orthorhombic Al2O3 in Pna21, #33, +1.2% biaxial strain in the (010) plane by PBE -> mean atomic volume 9.4 Å³ per atom [observed: unstrained Al2O3 (Pna21): volume = 8.97 Å³/atom (diffraction)]
cubic CeOS in F-43m, #216 by AM05 (remark: doubtful) -> CBM effective mass 3.39 m_e
rhombohedral In3Ga2As2Sb3 in R3m, #160 by HSE06 -> calculated energy band gap 0.00 eV
tetragonal ordered Zn0.5Cd0.5O in P4/mmm, #123 by rVV10 -> mean atomic volume 12.2 Å³ per atom
cubic ZrO2 in Fm-3m by r2SCAN (remark: doubtful: it includes the strain energy of another functional's geometry) -> E_f -3.74 eV per atom [observed: ZrO2 (baddeleyite, P21/c): formation enthalpy = -258.2 kcal/mol]
rhombohedral ordered Ge0.125Si0.875 in R3m, #160, +0.8% biaxial strain in the (0001) plane by PBEsol -> mean atomic volume 20.6 Å³ per atom
monoclinic ordered Sn0.5Si0.5O2 in C2, #5, +2% uniaxial strain along [100] by PBE -> longest Si bond length in the first coordination shell 1.642 Å, mean transverse strain ε_trans -0.130 %
trigonal Mg4GeHfO8 in P3m1, #156 by MACE-MPA-0 (machine-learned potential) -> G_Hill 33.50 GPa, polycrystalline Young's modulus (Hill) 90.37 GPa, single-crystal elastic constant C11 139.9 GPa, single-crystal elastic constant C12 72.40 GPa, single-crystal elastic constant C13 55.34 GPa, single-crystal elastic constant C33 276.0 GPa